DFT results

When CsNa2Au3Bi2 in R-3m is calculated with r²SCAN+rVV10, the average volume per atom is 29 A^3/atom. We ran DFT (r2SCAN) on rhombohedral GdAl2C in R-3m and found that its enthalpy of formation is 0.1 eV/atom. We ran DFT (PBE) on orthorhombic Li2AuBi in Cmcm and found that its enthalpy of formation is -0.4 eV/atom. Measurements on V2O5 (Pmmn) find a band gap of 2.3 eV. We ran DD-r²SCANH on high-pressure delta-V2O5 and found that its calculated energy gap is 2.6 eV. We ran HSEsol on cubic Cs2RbSbBr6 in Fm-3m and found that its magnetization M is 0.0 μB per atom. We ran PBEsol+DMFT at 600 K, paramagnetic on CaCoSi2O6 in C2/c (double counting: following, kelvin: 600) and found that its paramagnetic bandgap E_g calculated with DMFT is 4.1 eV, its maximum persistent local magnetic moment along one axis in the paramagnetic state (DMFT) is 2.9 μB and its largest unscreened (instantaneous) local moment along one axis within DMFT is 2.90 μB. Experimentally, CoCl2 (R-3m) has a Curie-Weiss temperature of 38.1 K (CdCl2 type, magnetic susceptibility). We ran r²SCAN+rVV10 fit to orders on CdCl2-type CoCl2 in R-3m (transition: Néel) and found that its paramagnetic Curie temperature θ_p by total-energy mapping of magnetic orders is 51 K, its magnon bandwidth W from a fit to the energies of magnetic configurations is 18 meV and its magnon velocity from energy mapping is 1.0 km s⁻¹. When Ga2ZrBr6 in P-3 is calculated with r²SCAN+rVV10, the average volume per atom is 31 A^3/atom. When hexagonal CsNb3S6 in P-62m is calculated with DFT (r2SCAN), the average volume per atom is 26 A^3/atom. When Zn2B2O5 in C2 is calculated with hybrid DFT (HSE06), the calculated energy gap is 5.3 eV. In the lab, MgS (Fm-3m) shows a density of 2.68 g/cm³ (pycnometry) and a cohesive energy of 4 eV per atom (from formation heats). We ran DFT (PBE) on wurtzite MgS in P63mc and found that its mass density is 2.03 g cm⁻³, its ΔE vs. competing phases is 5 meV per atom and its cohesive energy is 3.72 eV/atom. We ran a learned potential, which relaxed it where DFT didn't on MnIrC3N3 in P21/m and found that its average atomic volume at the MLIP-relaxed geometry is 13.88 A^3/atom, its formation energy after relaxation with a machine-learned potential only is 0.111 eV/atom and its E_hull (ML potential only, no DFT relaxation) is 239 meV per atom. Experimentally, Na2O2 (P-62m) has a formation enthalpy of -510.9 kJ/mol, or -1.324 eV/atom (298 K). When orthorhombic Na2O2 in Immm is calculated with DFT (PBE), the enthalpy of formation is -1.0 eV/atom. In the lab, MgCl2 (R-3m) shows a band gap of 7.5 eV (estimated from Cl K X-ray emission and absorption spectra). When α-MgCl2 in R-3m is calculated with hybrid DFT (HSE06), the calculated direct band gap is 6.94 eV. We ran DFT (r2SCAN) on rhombohedral V2CO in R-3m (without spin polarization) and found that its enthalpy of formation is -1.3 eV/atom. When orthorhombic Li2BO2F in Pmc21 is calculated with DFT (r2SCAN), the calculated energy gap is 6.1 eV. When cubic Li2PrPb6 in F-43m is calculated with DFT (r2SCAN) (remark: 4f moments left out), the magnetization M is 0.0 μB per atom. We ran HSE06+D3 on PbCdBr4 in R-3m and found that its average volume per atom is 31 A^3/atom. We ran DFT (r2SCAN) on tetragonal Tc2AlSi in P4mm and found that its magnetization M is 0.0 μB per atom. When PdSnF8 in C2/c is calculated with DFT (r2SCAN), the average volume per atom is 13 A^3/atom. When tetragonal LiMn2AgAs2 in P4222 (transition: Néel) is calculated with r²SCAN fit to orders, the paramagnetic Curie temperature θ_p by total-energy mapping of magnetic orders is -1688 K, the magnon bandwidth W from a fit to the energies of magnetic configurations is 125 meV and the magnon velocity from energy mapping is 28.8 km s⁻¹. We ran DD-RSH-CAM with spin-orbit coupling on Rb2AgAs in Cmcm and found that its offset of the lowest direct gap above the band gap calculated with DD-RSH-CAM is 0.00 eV. In the lab, BiTeI (P3m1) shows an electronic permittivity of 19 (in the basal plane). We ran DFT (PBEsol) on BiTeI in P3m1 and found that its fixed-lattice dE_g/dT near 300 K is -0.208 meV/K, its ε_∞ (PBEsol) is 12.4, its PBEsol static relative permittivity ε_r is 26.4 and its mean energy of the infrared-active phonon modes at the PBEsol level is 13 meV. In experiments on Na2O (α, cubic), the formation enthalpy is -418 kJ/mol (298 K). We ran DFT (r2SCAN) on tetragonal Na2O in I4/mmm and found that its enthalpy of formation is -1.3 eV/atom. We ran DFT (r2SCAN) on monoclinic TiVO(PO4) in C2/c and found that its magnetization M is 0.0 μB per atom. When elpasolite Cs2NaScF6 in Fm-3m is calculated with DD-r²SCANH with spin-orbit coupling, the calculated energy gap is 12.6 eV. When monoclinic MgCdSi2P4 in Pc (gap: HSE06, wavelength: 589, thickness: 500) is calculated with an independent-particle absorption spectrum (r²SCAN, shifted to HSE06's gap), the calculated absorption onset relative to the band gap is 0.48 eV, the polarization-dependent absorption edge shift is 0.02 eV, the α at λ = 589 nm is 0.00 per μm, the maximum theoretical power conversion efficiency (PCE) of a solar absorber layer 500 nm thick is 5.8 %, the refractive index at 589 nm is 3.17 and the optical anisotropy Δn (589 nm) is 0.048. Experiment gives In2Te3 (F-43m) a formation enthalpy of -192 kJ/mol. We ran r²SCAN+rVV10 on orthorhombic In2Te3 in Pnnm and found that its enthalpy of formation is -0.4 eV/atom. When triclinic Ag2V2F15 in P-1 is calculated with r²SCAN+U, the mass density is 3.39 g cm⁻³. In experiments on NiGa (Pm-3m), the formation enthalpy is -89.7 kJ/mol (give or take 0.02, by high-temperature direct synthesis calorimetry). When B2 NiGa is calculated with the RPA on formation and cohesion (on PBEsol's orbitals), the RPA formation energy is -0.37 eV/atom. When rock-salt CsF in Fm-3m is calculated with a fit to the RPA's screening (on r²SCAN's bands), the reciprocal screening length is 1.32 Å⁻¹. Measurements on LiHS (P42/mmc) find a density of 1.38 g/cm³. When monoclinic LiHS in C2 is calculated with DFT (r2SCAN), the mass density is 1.39 g cm⁻³, the ΔE vs. competing phases is 19 meV per atom and the cohesive energy is 3.14 eV/atom.